HgCd₂PbSe₄ (space group Fmm2, No. 42) was studied in DFT-r2SCAN, where its mean atomic volume equals 31.6 Å³ per atom. Within DFT-PBEsol, ZnIrSc₂ (space group Fm3̄m, No. 225) is found to have a mean atomic volume of 17.0 Å³ per atom. Zn₂BaSi (space group Pmmn, No. 59) was studied in r²SCAN+SOC, where its mean atomic volume equals 22.3 Å³ per atom. C₆H₁₂N₂O₈ (space group P1̄, No. 2) was studied in rVV10, where its mean atomic volume equals 8.8 Å³ per atom. As measured, it has a volume of 8.99 Å³/atom (120 K, diffraction). Na2UO4 (space group Pbam) was studied in PET-OMat-S+D3(BJ) (machine-learned potential), where its mean atomic volume equals 13.8 Å³ per atom. Measurements on Na2UO4 (Pccn) find a volume of 14.49 Å³/atom (diffraction). Within DFT-HSE06, GaPd₆Ca₂ (space group C2/m, No. 12) (+1% uniaxial strain along [100]) is found to have a mean atomic volume of 18.3 Å³ per atom. Au5AgSb (space group P4/mmm) (-3% biaxial strain in the (100) plane) was studied in DFT-PBEsol, where its mean atomic volume equals 18.8 Å³ per atom. Within DFT-r2SCAN, Pb₂KCs₂Cl₈ (space group P1̄, No. 2) is found to have a mean atomic volume of 46.9 Å³ per atom. Zn₃Ni₆V₂Ta (space group Cmmm, No. 65) was studied in r²SCAN+rVV10, where its mean atomic volume equals 11.9 Å³ per atom. Within MACE-MPA-0 (machine-learned potential), PtRhScMg (space group P4̄2m, No. 111) is found to have a mean atomic volume of 16.2 Å³ per atom. Within BLYP, Pt₂Ge₃ (space group P3̄m1, No. 164) is found to have a mean atomic volume of 20.0 Å³ per atom. AlInAuCuTe₄ (space group I4̄, No. 82) (-0.8% biaxial strain in the (110) plane) was studied in optPBE-vdW, where its mean atomic volume equals 31.2 Å³ per atom.